DFT results

PBEsol gives HgCr2S4 (Fd-3m) a magnetization M of 0.85 μB per atom. In experiments on it, the saturation moment per atom is 0.8571 μB (2 K, SQUID magnetometry).

SevenNet-0 (machine-learned potential) predicts that a two-dimensional crystal of WSeTe has an E_form of -0.38 eV atom⁻¹.

WC gives Nb8CN7 (P-3m1) (+3% [1-100]/[0001] shear strain) a DOS within ~0.4 eV of E_F of 0.277 states/eV per atom.

LDA gives B20 MnSi (P213) (+0.8% [111] uniaxial strain) a magnetization M of 0.48 μB per atom. Experimentally, unstrained MnSi (P213) has a saturation moment per atom of 0.2 μB (below Curie temperature).

PET-MAD-S 1.6 (machine-learned potential) gives SrCu2O3 (Cmmm) ((010) in-plane biaxial strain of -1.2%) a volume of 13.0 A^3/atom.

r2SCAN gives TaVN2 (Pmm2) a volume of 9.7 A^3/atom.

LDA predicts that Si3GeP4SeO (P1) (remark: doubtful: it includes the strain energy of another functional's geometry) has an E_form of -0.48 eV atom⁻¹.

PBE+D3(BJ) gives TlGaSSe (P3m1) a ρ_calc of 6.141 g/cc, a mean nearest-neighbour distance of 2.544 Å, a lattice constant a of 3.866 Å, a c-axis length of 16.09 Å and an average distance from the Tl site to its first coordination shell of 2.658 Å.

LDA gives WS2 (P63/mmc) ((0001) in-plane biaxial strain of +1%) a volume of 17.4 A^3/atom. Experiment gives unstrained WS2 (P63/mmc) a volume of 17.68 Å³/atom (diffraction).

PBEsol predicts that CsYHgSe3 (Cmcm) (-1% biaxial strain in the (001) plane) has a volume of 30.0 A^3/atom. Experimentally, unstrained CsYHgSe3 (Cmcm) has a volume of 30.65 Å³/atom (153 K, diffraction).

SevenNet-0 (machine-learned potential) gives Zn3SSeTe (P3m1) a volume of 24.4 A^3/atom.

LDA predicts that cubic antiperovskite K3OCl has a ρ_calc of 2.235 g/cc, a mean nearest-neighbour distance of 2.710 Å, a lattice constant a of 5.005 Å and a ⟨d⟩ from the K site to its 2 NNs of 2.503 Å.

SevenNet-0 (machine-learned potential) predicts that FeCoPdMn (Pmmm) (remark: doubtful: it relaxed to a cell whose proportions differ from the given one's by over 8%) has an E_form of 0.04 eV atom⁻¹.

GFN1-xTB (tight binding) gives β-Si3N4 (P63/m symmetry prior to optimization) a compression modulus of 199 GPa. Experiment gives it a bulk modulus of 234 GPa (β, ceramic, hot-pressed, textured).

rev-vdW-DF2 gives calomel (HgCl) a lattice constant a of 4.486 Å, a c-axis length of 11.02 Å, a ρ_calc of 7.066 g/cc and a mean nearest-neighbour distance of 2.462 Å. Experiment gives it a = 4.478, c = 10.91 Å (calomel, 299 K, X-ray diffraction) and a density of 7.15 g/cm³ (298 K).

r2SCAN gives rammelsbergite (NiAs2) (Pnnm) ((001) in-plane biaxial strain of -0.8%) a maximum first-shell As–neighbour separation r_max of 2.450 Å and a strain component in the direction normal to (001) of 0.750 %.

PBEsol predicts that WMoSe4 (P-6m2) ((0001) in-plane biaxial strain of +0.8%) has a computed bandgap of 0.73 eV. As measured, Mo0.5W0.5Se2 (monolayer, P63/mmc) has an optical gap of 1.65 eV (monolayer, 12 K, photoluminescence).

PBEsol predicts that HfZrO4 (Cmmm) has an E_form of -3.54 eV atom⁻¹.

r2SCAN+rVV10 gives Pt3Zn3AlSn (Amm2) a DOS within ~0.2 eV of E_F of 0.278 states/eV per atom.

PBEsol predicts that HfTi3Si3Ge (Pm) (+0.8% biaxial strain in the (010) plane) has a maximum first-shell Hf–neighbour separation r_max of 2.934 Å and a strain component in the direction normal to (010) of -0.619 %.

r2SCAN predicts that IrIn (Pm-3m) (+3% biaxial strain in the (001) plane, other dimensions held) has a DOS within ~0.2 eV of E_F of 0.569 states/eV per atom and a mean Fermi velocity ⟨v_F⟩ of 3.406 10⁵ m/s.

BLYP predicts that hcp Li (P63/mmc) has a volume of 19.6 A^3/atom. Experiment gives it a volume of 21.34 Å³/atom (78 K, diffraction).

LDA gives AlB2-type HoB2 ((0001) in-plane biaxial strain of +2%) a magnetization M of 1.37 μB per atom. In the lab, HoB2 (P6/mmm) shows a net moment of 3 μB/atom (in a field of 5 T, at 2 K, by magnetisation, on a single crystal).

PBEsol predicts that WSnO4 (Pnna) (-2.4% biaxial strain in the (010) plane) has an electron effective mass m* of 0.91 m_0.

r2SCAN predicts that Pt5Rh3 (I4/mmm) (under biaxial strain of +1% in the (001) plane, other dimensions fixed) has a DOS within ~0.2 eV of E_F of 1.763 states/eV per atom, an energy difference ΔE with respect to the unstrained lattice of 5.321 meV atom⁻¹ and a mean biaxial stress (tension positive) of 5.640 GPa.

PET-MAD-S 1.6 (machine-learned potential) gives CaPdBr6 (R-3) a lowest zone-center optical phonon frequency (negative if imaginary) of 59.36 cm^-1.

SCAN gives Mg2SnSiN4 (Aem2) (remark: doubtful: it includes the strain energy of another functional's geometry) an energy per atom referenced to the I-4 atomic arrangement of 43.70 meV atom⁻¹.

PBEsol gives InAlN2 (P3m1) ((11-20) in-plane biaxial strain of -1%) a volume of 12.8 A^3/atom.

SevenNet-l3i5 (machine-learned potential) gives MnO2 (P42nm) (-2% biaxial strain in the (001) plane) an energy difference ΔE with respect to the unstrained lattice of 6.923 meV atom⁻¹ and a mean biaxial stress (tension positive) of -6.074 GPa.

LDA predicts that NbPtSe4 (P2/m) has a DOS within ~0.2 eV of E_F of 0.568 states/eV per atom.

PBE gives Mg4Zn3O7 (R-3m) ((0001) in-plane biaxial strain of -1.2%) a volume of 9.7 A^3/atom.

SCAN gives TaWS2Se2 (P3m1) ((0001) in-plane biaxial strain of +3%) a DOS within ~0.2 eV of E_F of 0.420 states/eV per atom.